First-principles data

Compound	Method	Bulk modulus [GPa]	experiment
CsCl-type nickel monoaluminide	r2SCAN meta-GGA	178	bulk modulus 158 GPa